Task: estimate the r²SCAN+rVV10 result for YTe [P63/mmc].
Answer: total magnetic moment per atom 0.00 μB per atom

Q: What does DFT-r2SCAN give for HfN [P6$_3$/mmc]?
A: The mass per unit volume is 13.83 g/cm³, the energy relative to competing phases is 53 meV/atom and the D(E$_F$) is 0.21 per eV per atom.
In experiments on HfN (Fm-3m), the density is 14 g/cm³ (theoretical density).

Task: estimate the DFT-r2SCAN result for CsKAsP2 [Fmmm].
Answer: maximum eigenvalue of the hole effective-mass tensor 1.162 m0, VB1–VB2 splitting at the VBM 1.04 eV and conduction-band complexity factor 2.8

Task: estimate the DFT-HSE06 result for Tl$_4$SiO$_4$ [I4$_1$/a].
Answer: V/N 24.9 Å³/atom

Task: estimate the DFT-r2SCAN result for Sc$_3$N$_2$S [P$\bar{3}$m1].
Answer: r2SCAN resistivity of a square wire of width 8 nm at 300 K 26.5 micro-ohm cm

Task: estimate the r²SCAN+rVV10 result for KSb2 [C2/m].
Answer: total magnetic moment per atom 0.00 μB per atom

Task: estimate the DFT-r2SCAN result for Li$_3$GeS$_2$Cl [P2$_1$/m].
Answer: V/N 19.9 Å³/atom

Task: estimate the DFT-r2SCAN result for NaCl-type TbN.
Answer: V/N 15.0 Å³/atom
In the lab, it shows a volume of 15.01 Å³/atom (diffraction).

Q: What does DFT-HSE06 give for Re$_2$CaO$_8$ [P$\bar{3}$m1]?
A: The E$_f$ is -2.01 eV per atom.

Task: estimate the DFT-r2SCAN result for Ba2Bi [R-3m].
Answer: V/N 59.9 Å³/atom

Task: estimate the r²SCAN+rVV10 result for MnGe$_3$Se$_4$ [R3m].
Answer: site magnetic moment (max.) 4.43 Bohr magnetons, μ_0M_s 0.00 T and energetic preference for ferromagnetism over the lowest-lying alternative ordering -64.1 meV per magnetic atom

Task: estimate the r²SCAN+rVV10 result for LaPbKCl$_6$ [P$\bar{6}$].
Answer: min. optical phonon freq. (Γ point) 15 cm⁻¹, wavenumber of the highest vibrational mode at the Brillouin zone center with TO–LO splitting 253 cm⁻¹ and mean polar phonon frequency 17 cm⁻¹